First-principles data

galenobismutite (PbBi2S4) by PBE0, Reuss's bound, as under hydrostatic pressure (remark: it relaxed far from the starting structure) => bulk modulus B_0 23 GPa; vs expt.: bulk modulus 51 GPa (galenobismutite, single crystal, third-order Birch-Murnaghan fit to 20.9 GPa, X-ray diffraction under pressure)
dolomite (calcium magnesium dicarbonate) by revPBE+D3 => heat of formation -2.14 eV/atom; vs expt.: formation enthalpy -2.411 eV/atom (dolomite, 298 K)
YCo3B2 (P6/mmm) by vdW-DF3-opt2 => heat of formation -0.53 eV/atom
CaZn2N2 (P-3m1) by AM05 => length of lattice vector a 3.426 Å, c 5.944 Å; vs expt.: a = 3.464, c = 6.01 Å (powder X-ray diffraction)
rhombohedral bismuth triselenide (#166) by rev-vdW-DF2 => volume per atom 29.1 Å^3/atom; vs expt.: volume 28.38 Å³/atom (diffraction)
tungsten tetraboride (WB4) (#194) by LAK => bulk modulus B_0 300 GPa; vs expt.: WB4 (hexagonal hP10, P63/mmc): bulk modulus 262.5 GPa (single crystal, 295 K, single-crystal X-ray diffraction under pressure to 54 GPa)
α-BaZn2As2 by r2SCAN+rVV10 => length of lattice vector a 9.952 Å, lattice parameter b 4.228 Å, c 10.832 Å; vs expt.: a = 10.01, b = 4.246, c = 10.91 Å (diffraction, on the paper's own axes)
tugarinovite (molybdenum(IV) oxide) by BLYP => calculated energy gap 0.00 eV
MgCu2-type CaAl2 by r2SCAN0 => bulk modulus B_0 61 GPa; vs expt.: bulk modulus 47 GPa
double perovskite Sr2CaWO6 (#14), at the r2SCAN geometry by G0W0 from HSE06 => calculated energy gap 5.59 eV; vs expt.: band gap 3.6 eV (powder, diffuse reflectance)
tetragonal zinc(II) fluoride by HSE06+D3 => calculated direct band gap 6.17 eV; vs expt.: band gap 7.0 eV
CaGeO3 perovskite (Pnma) by RPBE => polycrystalline shear modulus G 93.3 GPa, tensile modulus (isotropic) 232 GPa, isotropic Poisson's ratio 0.243, stiffness matrix element C11 264 GPa, stiffness matrix element C12 94.2 GPa, stiffness matrix element C13 83.1 GPa; vs expt.: shear modulus 109 GPa (perovskite, isotropic aggregate)
Rb3Ta2AsS11 (#9) by optB88-vdW => volume per atom 26.2 Å^3/atom; vs expt.: volume 25.67 Å³/atom (100 K, diffraction)
nickel hexathiohypodiphosphate (NiPS3) (#12), r2SCAN+rVV10 optimized structure by G0W0 from r2SCAN+U => calculated energy gap 3.37 eV; vs expt.: band gap 1.6 eV (monoclinic, approximate)
potassium tetrahydridoborate (KBH4) (#137) by revTPSS => heat of formation -0.41 eV/atom; vs expt.: KBH4 (Fm-3m): formation enthalpy -55.5 kcal/mol (298 K)
rocksalt chromium(III) nitride (#225) by OFR2 (remark: in the listed cell's axes, as a mean over any domains of the calculated Pmmn structure) => stiffness matrix element C11 610 GPa, stiffness matrix element C12 102 GPa, stiffness matrix element C13 102 GPa, stiffness matrix element C33 610 GPa, stiffness matrix element C44 141 GPa, stiffness matrix element C66 141 GPa; vs expt.: CrN (Fm-3m): C11 540 GPa (film, X-ray diffraction strain analysis of a polycrystalline coating)
AuCu3-type LaPd3 by HSEsol => length of lattice vector a 4.150 Å; vs expt.: a = 4.233 Å (ordered Cu3Au type)
B20 RuGe (P213) by GGA-PBE => calculated energy gap 0.13 eV; vs expt.: band gap 0.15 eV (B20 cubic, ceramic, electrical resistivity)
demicheleite-(Cl) (bismuth thiochloride) by BEEF-vdW => calculated direct band gap 2.02 eV; vs expt.: band gap 1.89 eV (SbSI type)
cubic elpasolite Cs2KMnF6 by r2SCAN+U => total magnetic moment per atom 0.40 Bohr magnetons per atom
BaGa2Si2O8 (#15) by RPBE (remark: of the electrons alone, at long wavelengths) => RI 1.67, n_max − n_min 0.0108
In (I4/mmm) by BEEF-vdW => polycrystalline shear modulus G 2.97 GPa, tensile modulus (isotropic) 8.64 GPa, isotropic Poisson's ratio 0.452; vs expt.: shear modulus 3.68 GPa (A6), Young's modulus 11 GPa (face-centred tetragonal), Poisson's ratio 0.45 (cast)
monoclinic potassium hexafluoroyttrate by BEEF-vdW => calculated direct band gap 6.50 eV
LiIO3 (P63) by r2SCAN0 => low-frequency dielectric constant 7.0; vs expt.: static permittivity 6.6 (for longitudinal-wave transducer element)